Calculated properties

compound & space group & case & functional & remark & result & experiment \\
\hline
spinel-type HgAl$_{2}$Se$_{4}$ & - & - & r²SCAN & - & ΔE for the lowest-energy site swap of two unlike atoms 0.87 eV & - \\
wurtzite boron phosphide & P6$_{3}$mc & - & r²SCAN & - & calculated bandgap energy 1.19 eV & BP (F-43m): band gap = 2.0 eV (300 K) \\
C$_{6}$O$_{3}$N$_{6}$ & P6$_{3}$/m & point defect $\mathrm{Cl_{O}}$ & the study of a defect in HSE06 (with r2SCAN+rVV10's lattice and size correction) & - & depth of the defect donor level from the conduction band edge (HSE06 hybrid functional) 1.62 eV; HSE06 ionization energy of the deepest defect level, measured from the nearer band edge 1.62 eV & - \\
Cs(NO$_{3}$)$_{2}$ & C2/c & - & r²SCAN & - & ρ 2.80 g cm⁻³; energy relative to competing phases 51 meV per atom; atomization energy per atom 3.64 eV per atom & - \\
Tl2Mn2O7 & Fd-3m & - & HSE & - & E$_{form}$ -1.16 eV per atom & - \\
LaCrAsO & P4/nmm & point defect $\mathrm{V_{O}}^{×}$, at the O-rich extreme & r²SCAN & - & formation enthalpy 4.95 eV & - \\
N3S3F3 & R-3 & - & HSE06+D3 & - & atomic volume 15.5 Å³/atom & - \\
stannite CZTS & - & (112) facet & r2SCAN+rVV10 & may be polar & surface energy per unit area 0.66 J/m² & - \\
Rh$_{5}$Pb$_{3}$ & Pbam & - & r²SCAN & - & bulk modulus 160 GPa & - \\
Ta2Al4C5 & R-3m & - & GGA-PBEsol & - & magnetization M 0.00 Bohr magnetons per atom & - \\
Hg$_{2}$SiO$_{4}$ & Fddd & - & r2SCAN+D4 & without LO-TO splitting & top zone-centre optical mode 952 cm⁻¹ & - \\
TaNbC2 & R-3m & (10-14) surface & r²SCAN & on (10−14), O next to Ta, H to C and Ta & r2SCAN H$_{2}$O* dissociation barrier 0.58 eV; DFT-r2SCAN transition-state energy for bond cleavage in H$_{2}$O -0.028 eV & - \\
LiCrSi$_{2}$O$_{6}$ pyroxene & C2/c & - & HSE & - & magnetization M 0.00 Bohr magnetons per atom & - \\
TiSnO3 & I4/m & (110) surface & r²SCAN & - & ionization energy 5.49 eV & - \\
La$_{5}$Sb$_{4}$Br & Immm & (010) facet & r2SCAN+rVV10 & - & vacuum work function 3.07 eV & - \\
zinc-blende aluminum arsenide & - & - & r2SCAN+rVV10 & - & atomic volume 22.7 Å³/atom & volume = 22.67 Å³/atom (diffraction) \\
TaRh$_{4}$Al$_{5}$ & P4/mmm & - & r²SCAN & - & average vacancy-set energy 1.13 eV & - \\
Dy$_{2}$NiSi$_{2}$ & C2/m & - & r2SCAN+rVV10 & - & ρ 7.88 g cm⁻³; energy relative to competing phases 5 meV per atom; DOS(E$_{F}$) 0.47 per eV per atom & - \\
Y$_{9}$Ga$_{5}$S$_{21}$ & R3 & (10$\bar{1}$1) facet & r²SCAN & - & surface energy per unit area 0.73 J/m² & - \\
CaNbN2 & R-3m & - & r²SCAN & - & E$_{form}$ -1.38 eV per atom & - \\
GaAlTeO$_{6}$ & P4$_{2}$nm & (110) facet, against: GaAs & HSE06, as a correction to r2SCAN+rVV10 & - & ionisation energy calculated with HSE06 9.31 eV; electron affinity (EA) from the HSE06 hybrid functional 5.50 eV & - \\
Ni$_{3}$In$_{2}$Se$_{2}$ & R$\bar{3}$m & (0001) facet & the study of adsorption in HSE06+D4 (starting from r2SCAN's structures) & - & H adsorption energy (HSE06+D4) -0.33 eV; HSE06-D4 adsorption energy of CO -1.00 eV; HSE06+D4 adsorption energy difference ΔE_H* − ΔE_CO* 0.67 eV & - \\
cubic double perovskite Ba$_{2}$CaMoO$_{6}$ & - & - & HSE & - & atomic volume 14.7 Å³/atom & volume = 14.71 Å³/atom (diffraction) \\
Ba$_{2}$RuO$_{3}$ & Immm & (001) facet & r²SCAN & on (001), next to Ba and O & r2SCAN H$_{2}$* dissociation barrier 0.14 eV; dissociative adsorption barrier of gas-phase H$_{2}$ (r2SCAN) 0.008 eV; r2SCAN energy of H$_{2}$ fragments coadsorbed on neighboring sites -0.13 eV; DFT-r2SCAN transition-state energy for bond cleavage in H$_{2}$ 0.01 eV & - \\
Ga$_{2}$Te$_{3}$ (gallium(III) telluride) & Cc & - & HSE & - & E$_{form}$ -0.42 eV per atom & Ga2Te3 (F-43m): formation enthalpy = -199 kJ/mol (298 K, calorimetry) \\
HoMgNi & P$\bar{6}$2m & (10$\bar{1}$0) facet, without spin polarization & GGA-PBEsol & - & vacuum work function 3.13 eV & - \\
MgZr$_{4}$N$_{5}$ & I4/m & - & r2SCAN, for its lowest face & - & E$_{surf}$ 1.55 J/m²; work function 2.06 eV & - \\
MgNiGeO$_{4}$ & Imma & - & r2SCAN+U & - & ρ 5.21 g cm⁻³; energy relative to competing phases -9 meV per atom & - \\
cubic gallium phosphide & - & (110) facet & the study of adsorption in HSE06+D4 (starting from r2SCAN's structures) & - & O adsorption energy (HSE06+D4) 0.90 eV; S adsorption energy (HSE06+D4) -0.19 eV; HSE06-D4 adsorption energy of O relative to that of S 1.089 eV & - \\
ZnSb2 & P43212 & - & HSE & - & calculated direct band gap 1.36 eV; calculated E$_{g}$^SOC 1.26 eV; ρ 5.43 g cm⁻³; energy relative to competing phases 7 meV per atom & - \\
Ca$_{3}$Pd$_{2}$Cu & Pnma & - & r²SCAN & - & calculated bandgap energy 0.00 eV & - \\
Nb$_{5}$Pd$_{2}$ & Fmmm & - & r2SCAN+rVV10, with faces that a learned potential relaxed and DFT didn't & - & E$_{f}$ (5 nm NP, from slabs relaxed by MLIP, not DFT) 0.133 eV per atom & - \\